When unstrained Cu2O (Pn-3m) is measured, the highest zone-centre phonon is 79 meV (Γ4- (Γ15-) mode). With rigid-ion Morse (force field), we obtain for cuprite Cu2O (+1.2% biaxial strain in the (111) plane) (remark: without LO-TO splitting) a highest phonon wavenumber at q = 0 (without LO–TO splitting) of 691 cm⁻¹.
With DFT (PBE), we obtain for HfZrTiN3 [P-6m2] (-1% biaxial strain in the (0001) plane) a cell volume per atom of 11.0 A^3/atom.
With vdW-DF-cx, we obtain for TiSiO4 [Pmma] (+0.75% biaxial strain in the (001) plane) (remark: doubtful) a reciprocal of the direction-averaged inverse hole effective mass of 1.323 mₑ.
Calculations on Mo4S5Se3 [P3m1] (-2.4% biaxial strain in the (0001) plane) with GFN1-xTB (tight binding) (remark: doubtful: it relaxed to a cell whose proportions differ from the given one's by over 8%) yield a reciprocal of the direction-averaged inverse hole effective mass of 1.127 mₑ, a strain energy Es of 12.14 meV/atom and a ⟨σ∥⟩ (tension positive) of -4.505 GPa.
Calculations on GaCu2InO4 [P-3m1] with HSE06 hybrid DFT yield a computed VBM–CBM gap of 1.70 eV.
Calculations on TiSi [Cmmm] (+1.6% uniaxial strain along [001], other dimensions held) with DFT-LDA (remark: without LO-TO splitting) yield a highest phonon wavenumber at q = 0 (without LO–TO splitting) of 352 cm⁻¹.
With HSE06@PBE, we obtain for Zn4S3Se [P3m1] (+1% uniaxial strain along [11-20]) a computed min. direct gap of 2.686 eV.
Measurements on Si (Fd-3m) find a Poisson's ratio of 0.27 (single crystal, in (100) plane), a microindentation hardness of 1150 kgf/mm², a longitudinal speed of sound of 8.47 km/s, a transverse speed of sound of 5.35 km/s (298 K, isotropic average from elastic moduli) and a Debye temperature of 645 K (cubic, single crystal). With SCC-DFTB (tight binding), we obtain for diamond cubic Si [Fd-3m] a ν (Hill average) of 0.238, a Vickers hardness HV from an empirical formula of 9.356 GPa, a longitudinal wave speed cL in a polycrystal of 8.870 km s⁻¹, a transverse acoustic velocity vT in polycrystalline form of 5.199 km s⁻¹ and a Debye temperature (elastic) of 628.6 K.
As measured, InGaP2 (alloy, F-43m) has a highest zone-centre phonon of 372 cm⁻¹ (infrared transmission). With PET-OMat-S (machine-learned potential), we obtain for CuAu-ordered InGaP2 (remark: without LO-TO splitting) a highest phonon wavenumber at q = 0 (without LO–TO splitting) of 325 cm⁻¹.
With DFT (PBE), we obtain for Lu12Cr2Sn3 [I4/mmm] a unit cell dimension a of 9.558 angstrom and a c lattice constant of 9.649 angstrom.
With DFT-LDA, we obtain for PtAg [P-6m2] (remark: doubtful: it includes the strain energy of another functional's geometry) a formation energy per atom of -0.03 eV atom⁻¹.
With HSE03, we obtain for ZnPTe3 [R-3] a computed VBM–CBM gap of 1.06 eV.